Calculations on LaYAl2O6 in I-42m, no. 121 ((001) plane strained biaxially by -2%) with DFT-PBE yield a CBM effective mass of 0.65 m_e.
Calculations on Pb3Se2Te in P-3m1 (-1.5% biaxial strain in the (0001) plane) with DFT-PBEsol (remark: without LO-TO splitting) yield an ω_max(Γ) of 146 cm^-1.
Calculations on Ba2RuSnO6 in P4/mmm with DFT-PBE (remark: not the ground state) yield a heat of formation of -1.93 eV atom⁻¹.
Calculations on Ba2PbTiO6 in P4/mmm, no. 123 with DFT-PBEsol yield a heat of formation of -2.55 eV atom⁻¹.
With PET-OMat-S (machine-learned potential), we obtain for Ag3Ni3Sn2 in Pm a heat of formation of 0.02 eV atom⁻¹.
Experimentally, unstrained NiSi2 (Fm-3m) has a volume of 13.17 Å³/atom (diffraction). With GFN1-xTB (tight binding), we obtain for NiSi2 in Fm-3m, no. 225 ((110) plane strained biaxially by +3%) an atomic volume of 15.3 Å³ per atom.
Calculations on Mg8S7Se in P3m1, no. 156 (uniaxial strain ε = -0.5% along [1-100]) with SevenNet-l3i5 (machine-learned potential) yield a total energy per atom referenced to zero strain of 0.099 meV atom⁻¹ and an axial stress under uniaxial loading (tensile positive) of -0.269 GPa.
With revPBE, we obtain for SbFeCTe in Pmn2_1, no. 31 (remark: doubtful: it includes the strain energy of another functional's geometry) a heat of formation of 0.86 eV atom⁻¹.
Calculations on PbZnSSe in R3m, no. 160 with DFT-PBEsol yield a calculated Eg of 0.76 eV.
With CHGNet 0.3.0 (machine-learned potential), we obtain for a freestanding sheet of Bi2Se2Te (biaxial strain ε∥ = -0.8%) a total energy per atom referenced to zero strain of 0.267 meV atom⁻¹ and an average in-plane stress (tensile positive) of -0.164 N/m.
Calculations on SnSi4C5 in P3m1, no. 156 (uniaxial strain ε = +4.5% along [11-20]) with rSCAN yield a hole effective mass mh* harmonically averaged over directions of 0.588 m_e.
Calculations on Hg2PBr in P3m1 with PBE+SOC yield a DOS near EF (about ±0.2 eV) of 0.258 states/eV per atom and a mean carrier speed at the Fermi energy of 5.722 10⁵ m/s.
Calculations on MoWO6 in P4mm, no. 99 with r²SCAN+rVV10 (remark: doubtful: it includes the strain energy of another functional's geometry) yield a heat of formation of -2.19 eV atom⁻¹.
With DFT-r2SCAN, we obtain for SbAlAs2 in P3m1, no. 156 an atomic volume of 26.7 Å³ per atom.
With DFT (LDA), we obtain for InAlO3 in R32, no. 155 a CBM effective mass of 0.28 m_e.
With LAK, we obtain for In2GaAl3N6 in Cm (+4.5% shear strain between [100] and [010]) a CBM effective mass of 0.24 m_e.
Calculations on WMoS2Se2 in P-6m2, no. 187 with PBE+D3(BJ) yield a lowest zone-center optical phonon frequency (negative if imaginary) of 29.99 cm^-1.
Experimentally, GeS (orthorhombic) has a band gap of 1.6 eV (indirect). Calculations on GeS in Fm-3m, no. 225 with DFT (LDA) (remark: doubtful: the k-points may have missed a band edge, or a crossing of bands) yield a calculated Eg of 0.50 eV.
Experiment gives unstrained Al2O3 (R-3c) a volume of 8.50 Å³/atom (diffraction). Calculations on Al2O3 in R3m, no. 160 ((0001) plane strained biaxially by +1.5%) with DFT-PBEsol yield an atomic volume of 9.3 Å³ per atom.
With PET-OMAD-S (machine-learned potential), we obtain for GeSn2 in P-3m1, no. 164 an atomic volume of 30.6 Å³ per atom.
With PET-OMat-S (machine-learned potential), we obtain for Ni2LiAg3H4 in Amm2, no. 38 a lowest zone-center optical phonon frequency (negative if imaginary) of 45.23 cm^-1.
Calculations on Ag2CuIn in P3m1, no. 156 with DFT-PBEsol yield a cell length a of 2.976 Å, a c-axis lattice parameter of 17.68 Å, a crystal density of 9.657 g/cm3, an average distance from each atom to its closest neighbor of 2.731 Å, a minimum first-shell distance around Cu of 2.472 Å and a maximum distance from Cu to its first-shell neighbors of 2.976 Å.
Calculations on ScNaF4 in R-3m, no. 166 (uniaxial strain ε = +0.8% along [0001]) with DFT-PBE yield a cell length a of 3.769 Å, a c-axis lattice parameter of 18.62 Å, a crystal density of 3.129 g/cm3, an average distance from each atom to its closest neighbor of 2.153 Å, a minimum first-shell distance around F of 2.010 Å and a maximum distance from F to its first-shell neighbors of 2.665 Å.
With rev-vdW-DF2, we obtain for WCrP2Cl2 in P-6m2, no. 187 an atomic volume of 16.3 Å³ per atom.
With DFT-PBEsol, we obtain for Ti2VWSi8 in C222, no. 21 a heat of formation of -0.59 eV atom⁻¹.
With PET-OMAD-S+D3(BJ) (machine-learned potential), we obtain for Sc5AlN6 in C2/m, no. 12 an atomic volume of 10.4 Å³ per atom.
Calculations on NbW3S8 in P-6m2, no. 187 with MACE-MPA-0 (machine-learned potential) (remark: doubtful: it includes the strain energy of another functional's geometry) yield a heat of formation of -0.85 eV atom⁻¹.
Calculations on TaMo in Cmmm with DFT-PBE yield a cell length a of 3.233 Å, a unit-cell parameter b of 4.674 Å, a c-axis lattice parameter of 4.472 Å, a crystal density of 13.61 g/cm3 and an average distance from each atom to its closest neighbor of 2.759 Å.
Calculations on Ge3C in P-4m2, no. 115 with optB86b-vdW yield an atomic volume of 17.6 Å³ per atom.
Calculations on Sr2LaTaP4 in C2/m, no. 12 with DFT-PBEsol yield an atomic volume of 23.6 Å³ per atom.
Calculations on SnSi6C7 in R3m, no. 160 with PET-MAD-S 1.6+D3(BJ) (machine-learned potential) yield a Hill-averaged shear modulus GH of 154.8 GPa, a Young's modulus (Voigt–Reuss–Hill average) of 368.2 GPa, a second-order elastic constant C11 of 420.2 GPa, a second-order elastic constant C12 of 103.5 GPa, a second-order elastic constant C13 of 60.61 GPa and a second-order elastic constant C33 of 490.0 GPa.
Calculations on CuPt-ordered InGaAs2 (+3.6% (0001) biaxial strain, out-of-plane dimension fixed) with DFT-PBE yield a total energy per atom referenced to zero strain of 25.17 meV atom⁻¹ and an average of the two in-plane principal stresses (tension taken as positive) of 3.829 GPa.